B4N2PAs (P3m1) by r²SCAN → theoretical smallest direct gap 0.725 eV
In3GaP3Sb (R3m), uniaxially strained by -3% along [1-100] by PBE0 → volume 26.0 Å³/atom
Na2SrI4 (C2/m) by r²SCAN → volume 40.7 Å³/atom
wakefieldite (YVO4), under 3 GPa by PBEsol → lowest q = 0 optical phonon frequency ν_opt (minus sign if imaginary) 63.02 cm-1, Tr(κL)/3 at 300 K 8.316 W/m-K, κL perpendicular to c at 300 K 7.596 W/m-K, κL along the c axis at 300 K 9.755 W/m-K, average lattice thermal conductivity of the isotopically pure crystal at 300 K 8.322 W/m-K; vs lab value: YVO4 (I41/amd) at ambient pressure: thermal conductivity = 8.9 W/(m K) (in the basal plane, 295 K, quasi-one-dimensional flash method), thermal conductivity = 12.1 W/(m K) (along c, 295 K, quasi-one-dimensional flash method); YVO4 (zircon, I41/amd): thermal conductivity = 9.6 W/(m K) (single crystal, along a, 300 K, undoped)